Calculated properties

At the MACE-MPA-0+D3(BJ) (machine-learned potential) level, Hg2GeTe4 (I-4) (shear strain of +1.12% between the [001] and [100] directions) shows a strain energy E_s of 0.231 meV/atom and a shear component of the stress tensor of 0.205 GPa. According to HSE06, Al3Ga2PAs4 (Imm2) (under 2 GPa) has a lowest zone-centre optic mode frequency (negative when imaginary) of 70.33 cm⁻¹. At the r²SCAN+rVV10 level, AuTlBr4 (C2/m) shows a minimum first-shell coordination distance d_min of Au of 2.451 Å and a largest Au–ligand distance in the first coordination shell of 2.451 Å. At the OFR2 level, SrSi (Pnma) shows an average DOS within approximately ±0.2 eV of the Fermi level of 0.297 states/eV per atom. At the PET-OMat-S (machine-learned potential) level, Na2AgTlBr5Cl (P1) shows a ΔH_f of -1.06 eV/atom. At the GGA-PBEsol level, ZnAu (R-3m) ((4,4) superlattice) shows an atomic volume of 15.7 A^3/atom. In experiments on ZnAu (Pm-3m), the volume is 16.23 Å³/atom (diffraction). According to HSE06, WMoTe4 (P-6m2) has a calculated band gap of 1.31 eV. According to LDA, LaMn2Al2C (P4/mmm) (remark: doubtful: the result may owe much to the strain of another method's geometry) has a net magnetic moment μ of 0.28 Bohr magnetons per atom. At the WC level, Cr2TiNbHf2N6 (C2) (remark: doubtful: it includes the strain energy of another functional's geometry) shows a ΔH_f of -1.58 eV/atom. According to GGA-PBEsol, K2CdSiS4 (I-42m) has a Debye temperature (elastic) of 246.0 K. According to HSE06, LaLiZn2Al (Imm2) has an average DOS within approximately ±0.2 eV of the Fermi level of 0.611 states/eV per atom. At the HSE06 level, Y6AlGaC2 (Fm-3m) shows a bulk modulus of 85 GPa. According to HSE06, ZnAl2GeN4 (I-42m) has a calculated band gap of 4.24 eV. According to GGA-PBEsol, L12 Ni3Fe (Pm-3m) (-2% uniaxial strain along [110]) has an atomic volume of 10.5 A^3/atom. In experiments on unstrained Ni3Fe (Pm-3m), the volume is 11.14 Å³/atom (diffraction). According to r²SCAN, Ag2SnH6 (Fm-3m) has a crystallographic density D_x of 5.701 g/cm³, a mean nearest-neighbour distance of 2.046 Å, a lattice constant a of 7.348 Å and a mean distance between the silver site and the 12 closest atoms of 2.598 Å. According to HSE06, B2PN (Amm2) (remark: doubtful: it includes the strain energy of another functional's geometry) has a ΔE_mix vs. Fmm2 BN and Fmm2 BP of 431.9 meV/atom.